{"compound": "trigonal SiC2", "space_group": "#164", "method": "PET-OMAD-S (machine-learned potential)", "remark": "without LO-TO splitting", "maximum zone-center phonon frequency (no LO-TO splitting) [1/cm]": 1148}
{"compound": "tetragonal Sn2CGe", "space_group": "#115", "system": "under 2 GPa pressure", "method": "PBEsol", "remark": "without LO-TO splitting", "maximum zone-center phonon frequency (no LO-TO splitting) [1/cm]": 488}
{"compound": "rocksalt AgBr", "expt.": "highest zone-centre phonon 79 cm⁻¹ (290 K, far-infrared reflection)", "method": "MS2", "remark": "without LO-TO splitting", "maximum zone-center phonon frequency (no LO-TO splitting) [1/cm]": 83}
{"compound": "monoclinic TaVSe5", "space_group": "#6", "method": "PBEsol", "remark": "without LO-TO splitting", "maximum zone-center phonon frequency (no LO-TO splitting) [1/cm]": 336}
{"compound": "zincblende AlAs", "space_group": "#216", "system": "ε_biax = -3% in the (001) plane, all other strains zero", "expt.": "unstrained AlAs (zinc blende, F-43m): highest zone-centre phonon 363 cm⁻¹ (Raman)", "method": "PBE", "remark": "without LO-TO splitting", "maximum zone-center phonon frequency (no LO-TO splitting) [1/cm]": 374}
{"compound": "ZrCoBi", "space_group": "F-43m", "method": "PET-OMAD-S (machine-learned potential)", "remark": "without LO-TO splitting", "maximum zone-center phonon frequency (no LO-TO splitting) [1/cm]": 220}
{"compound": "EuGe2-type BaSi2", "system": "[11-20]–[0001] shear strain: +4.5%", "expt.": "BaSi2 (orthorhombic, Pnma): highest zone-centre phonon 486 cm⁻¹ (film, Raman microscopy)", "method": "r2SCAN", "remark": "without LO-TO splitting", "maximum zone-center phonon frequency (no LO-TO splitting) [1/cm]": 411}
{"compound": "anti-NiAs-type NbN", "system": "[0001] axis strained uniaxially by +2%", "method": "PBE", "remark": "without LO-TO splitting", "maximum zone-center phonon frequency (no LO-TO splitting) [1/cm]": 617}
{"compound": "trigonal SrGaSnH", "space_group": "#156", "system": "constrained to the SrGaGeH lattice", "method": "PET-OMAD-S (machine-learned potential)", "remark": "without LO-TO splitting", "maximum zone-center phonon frequency (no LO-TO splitting) [1/cm]": 1201}
{"compound": "orthorhombic Al3GaN2As2", "space_group": "#42", "method": "PET-OMAD-S (machine-learned potential)", "remark": "without LO-TO splitting", "maximum zone-center phonon frequency (no LO-TO splitting) [1/cm]": 548}
{"compound": "hexagonal KPb2PCl2", "space_group": "#187", "method": "PBE", "remark": "without LO-TO splitting", "maximum zone-center phonon frequency (no LO-TO splitting) [1/cm]": 226}
{"compound": "orthorhombic TiSi2C3", "space_group": "#36", "method": "PBEsol", "remark": "without LO-TO splitting", "maximum zone-center phonon frequency (no LO-TO splitting) [1/cm]": 822}
{"compound": "alpha-GaN", "expt.": "highest zone-centre phonon 692 cm⁻¹ (300 K, inelastic x-ray scattering)", "method": "PBE", "remark": "without LO-TO splitting", "maximum zone-center phonon frequency (no LO-TO splitting) [1/cm]": 654}
{"compound": "CdHgSSe", "space_group": "R3m", "method": "PBE", "remark": "without LO-TO splitting", "maximum zone-center phonon frequency (no LO-TO splitting) [1/cm]": 243}
{"compound": "orthorhombic PbSnSSe", "space_group": "#25", "system": "(001) in-plane biaxial strain of -0.75%", "method": "PBE", "remark": "without LO-TO splitting", "maximum zone-center phonon frequency (no LO-TO splitting) [1/cm]": 161}
{"compound": "trigonal Zr2Ta", "space_group": "#156", "method": "EAM (force field)", "remark": "without LO-TO splitting", "maximum zone-center phonon frequency (no LO-TO splitting) [1/cm]": 204}